Crystal  Symmetry  Functional  Result  expt.
PdBe4Zn  P63mc  r2SCAN meta-GGA  density ρ 5.93 g/cc; energy above the convex hull of competing phases 9 meV/atom; cohesive energy per atom 3.77 eV atom⁻¹; total DOS at the Fermi energy 0.14 per eV per atom  -
calcium iodide  C2/m, no. 12  r2SCAN+rVV10  density ρ 3.96 g/cc; energy above the convex hull of competing phases 39 meV/atom; cohesive energy per atom 3.52 eV atom⁻¹  CaI2 (P-3m1): density 3.96 g/cm³ (288 to 298 K), cohesive energy 3.18 eV per atom (heats of formation)
O3-type NaCrS2  R-3m  r2SCAN meta-GGA  volume 18 Å3/atom  volume 17.77 Å³/atom (300 K, diffraction)
ZnFeKAs2  I-4m2, no. 119  HSE06 hybrid DFT  calculated energy gap 0.7 eV  -